Computed values

When Zr4RuCu intermetallic [Cmmm, No. 65] ((100) plane strained biaxially by +1%) is calculated with PET-OMAD-S (machine-learned potential) (remark: without LO-TO splitting), the top zone-centre optical mode is 215 1/cm.

We ran PBEsol on Cs4SnPbSb4 [I222] and found that its transverse elastic wave velocity in the polycrystal is 0.945 km s⁻¹ and its Debye temperature from elastic wave velocities is 88.01 K.

We ran r2SCAN on Al2 As3 Na6 P1 [Cm, No. 8] (remark: without LO-TO splitting) and found that its top zone-centre optical mode is 386 1/cm.

We ran WC on NaLaAuSb [F-43m] (on the lattice of NaLaAuBi) and found that its computed electronic band gap is 0.30 eV.

We ran PBEsol on AlLa2 intermetallic [C2/c, No. 15] and found that its mean Al-site bond distance (CN = 12) is 3.433 Å.

When Al5 P3 Sb2 [R3m, No. 160] ((10-10) plane strained biaxially by -3%) is calculated with r2SCAN (remark: without LO-TO splitting), the top zone-centre optical mode is 473 1/cm.

We ran PBEsol on Al2HfZn3 intermetallic [P4/mmm, No. 123] and found that its V/N is 15.8 Å^3/atom.

We ran PET-MAD-S 1.6 (machine-learned potential) on Mg2AgPd2Sn intermetallic [C2/m, No. 12] and found that its V/N is 17.0 Å^3/atom.

When MoGe [P4/nmm] is calculated with HSE06, the computed electronic band gap is 0.00 eV.

When orthorhombic FeTe2 (at 4.5 gigapascals) is calculated with PET-OMAD-S (machine-learned potential), the K_0 is 125 GPa.

We ran PBEsol on the tantalum oxide Ta2O5 [C2/m, No. 12] ((100) plane strained biaxially by -2%) and found that its computed direct gap E_g,dir is 3.404 eV. As measured, unstrained Ta2O5 (Amm2) has a band gap of 4.0 eV (powder, diffuse reflectance).

We ran DD-RSH-CAM on the cesium strontium lead selenide Cs2SrPb2Se4 [C2/m, No. 12] ((001) plane strained biaxially by -1%) and found that its computed electronic band gap is 2.08 eV.